triclinic SnTiS₂Se₂ (space group P-1); rev-vdW-DF2 (remark: doubtful: it relaxed to a cell whose proportions differ from the given one's by over 8%); average DOS within approximately ±0.2 eV of the Fermi level 0.327 states/eV per atom
Fe3Pd3Pt2Ni2 (space group Pm), +5.4% shear strain between [100] and [010]; r²SCAN-L; average DOS within approximately ±0.2 eV of the Fermi level 0.855 states/eV per atom; spin polarization near the Fermi level -59.06 %; maximum spin magnetic moment on a single atom 3.043 μ_B
orthorhombic GaAl₂BP₄ (space group Imm2); HSE; average DOS within approximately ±0.2 eV of the Fermi level 0.141 states/eV per atom
monoclinic intermetallic Pd₂PtAl₂ (space group C2); mBEEF; average DOS within approximately ±0.2 eV of the Fermi level 0.204 states/eV per atom
orthorhombic intermetallic Fe₃Ni (space group Immm), pressure: 2 GPa; rMS-RPBEl; average DOS within approximately ±0.2 eV of the Fermi level 0.818 states/eV per atom; mean Fermi speed 3.229 10⁵ m/s; spin polarization near the Fermi level -58.77 %; maximum spin magnetic moment on a single atom 2.701 μ_B
tetragonal niobium vanadium nitride (Nb₂VN₃) (space group I4/mmm); BLYP; average DOS within approximately ±0.2 eV of the Fermi level 0.602 states/eV per atom; spin polarization near the Fermi level 14.92 %; maximum spin magnetic moment on a single atom 0.749 μ_B
orthorhombic intermetallic Ti₅Nb (space group Amm2), -3% axial strain in the [001] direction; r²SCAN; average DOS within approximately ±0.2 eV of the Fermi level 1.269 states/eV per atom; E_strained − E_unstrained 5.147 meV atom⁻¹; σ_uniaxial (tensile > 0) -2.454 GPa
tetragonal intermetallic Sr₂Pd₃CuBi₄ (space group P-4m2), -0.8% axial strain in the [100] direction; HISS; average DOS within approximately ±0.2 eV of the Fermi level 0.379 states/eV per atom; E_strained − E_unstrained 0.134 meV atom⁻¹; σ_uniaxial (tensile > 0) -0.237 GPa
monoclinic silver indium tin antimonide (Ag₄In₂SnSb) (space group Pm); HSE; average DOS within approximately ±0.2 eV of the Fermi level 0.303 states/eV per atom
rhombohedral intermetallic Sc₄AuAg₂Al (space group R-3m), lattice parameters set to Sc₄AuAg₂In values; r²SCAN+SOC; average DOS within approximately ±0.2 eV of the Fermi level 0.713 states/eV per atom
L12 Mn3Ge (space group Pm-3m); TM; average DOS within approximately ±0.2 eV of the Fermi level 1.054 states/eV per atom; mean Fermi speed 2.046 10⁵ m/s; spin polarization near the Fermi level 43.58 %; maximum spin magnetic moment on a single atom 1.808 μ_B [experiment: ordered moment = 0.87 μB (powder, for Mn, saturation magnetisation per Mn)]
monoclinic intermetallic Ba₂MgAgAl₄ (space group C2/m); optB88-vdW; average DOS within approximately ±0.2 eV of the Fermi level 0.680 states/eV per atom
Al4N2AsSb (space group Pmm2), +2% biaxial strain in the (100) plane, other dimensions held; GGA-PBEsol; average DOS within approximately ±0.2 eV of the Fermi level 0.238 states/eV per atom
trigonal mercury antimonide (HgSb₂) (space group P-3m1); r²SCAN; average DOS within approximately ±0.2 eV of the Fermi level 0.310 states/eV per atom; mean Fermi speed 8.288 10⁵ m/s
trigonal cobalt germanide (Co₅Ge) (space group P-3m1), pressure: 10 GPa; HSE; average DOS within approximately ±0.2 eV of the Fermi level 0.355 states/eV per atom; spin polarization near the Fermi level -36.59 %; maximum spin magnetic moment on a single atom 2.187 μ_B
tetragonal intermetallic Hf₄Nb₄Mo (space group I4/mmm), +2.4% axial strain in the [100] direction; r²SCAN; average DOS within approximately ±0.2 eV of the Fermi level 1.391 states/eV per atom; E_strained − E_unstrained 4.666 meV atom⁻¹; σ_uniaxial (tensile > 0) 3.473 GPa
La2Ir3CuGa4 (space group P-4m2), +2% biaxial strain in the (110) plane; r²SCAN+SOC; average DOS within approximately ±0.2 eV of the Fermi level 0.660 states/eV per atom
SiSb (space group R3m); optB88-vdW; average DOS within approximately ±0.2 eV of the Fermi level 0.025 states/eV per atom
rhombohedral intermetallic Ba₂Rh₂Zn (space group R-3m), (10-10) biaxial strain, ε∥ = +1.6%, ε⊥ = 0; r²SCAN; average DOS within approximately ±0.2 eV of the Fermi level 0.686 states/eV per atom; E_strained − E_unstrained 3.107 meV atom⁻¹; mean in-plane stress σ∥ (positive = tensile) 0.962 GPa
monoclinic rubidium potassium cobalt telluride (RbKCo₄Te₄) (space group C2/m), opposite spins on successive (110) layers; GGA-PBEsol; average DOS within approximately ±0.2 eV of the Fermi level 1.044 states/eV per atom; maximum spin magnetic moment on a single atom 0.000 μ_B; energy relative to the ferromagnetically initialized state 9.30 meV per Co atom
A15 V₃Ge, -1.5% axial strain in the [110] direction; HSE; average DOS within approximately ±0.2 eV of the Fermi level 0.914 states/eV per atom
cubic intermetallic Nb₆NiPt (space group Pm-3); r²SCAN; average DOS within approximately ±0.2 eV of the Fermi level 1.100 states/eV per atom
rhombohedral intermetallic YNiCuZn (space group R3m), +2% axial strain in the [11-20] direction; optB88-vdW; average DOS within approximately ±0.2 eV of the Fermi level 0.569 states/eV per atom; mean Fermi speed 5.075 10⁵ m/s
cubic intermetallic PtCuGaCd (space group F-43m); r²SCAN; average DOS within approximately ±0.2 eV of the Fermi level 0.281 states/eV per atom; mean Fermi speed 11.64 10⁵ m/s